| Formula | Space group | Case | measured | Method | Result |
|---|---|---|---|---|---|
| fluorite-type Al2Cu | Fm-3m | - | Al2Cu (I4/mcm): volume = 14.96 Å³/atom (diffraction) | optB86b-vdW | volume per atom 15.9 Å³/atom |
| scandium chloride (ScCl3) | - | atomically thin sheet | - | HSEsol | EA 3.64 eV |
| Ba2Cu2PSb | P-6m2 | under biaxial strain of +2% in the (0001) plane, other dimensions fixed | - | PBEsol | half-trace of the in-plane stress tensor (compression negative) 2.594 GPa |
| Y2MgP2Br2 | R3m | - | - | PET-OMat-S (machine-learned potential) | lowest zone-centre optic mode frequency (negative when imaginary) 44.49 cm-1 |
| tin silicide (SnSi9) | R3m | - | - | MACE-MPA-0 (machine-learned potential) | heat of formation 0.06 eV atom⁻¹ |
| strontium indium tantalum oxide (Sr2InTaO6) | C2/m | - | - | PBEsol | heat of formation -2.79 eV atom⁻¹ |
| silver tin lead iodide (Ag2SnPbI6) | P4/m | - | - | PET-OMAD-S (machine-learned potential) | lowest zone-centre optic mode frequency (negative when imaginary) -72.22 cm-1 |
| indium nitride (InN) | P-6m2 | starting from the WC-type structure | InN (P63mc): volume = 15.39 Å³/atom (diffraction) | GFN1-xTB (tight binding) | volume per atom 15.3 Å³/atom |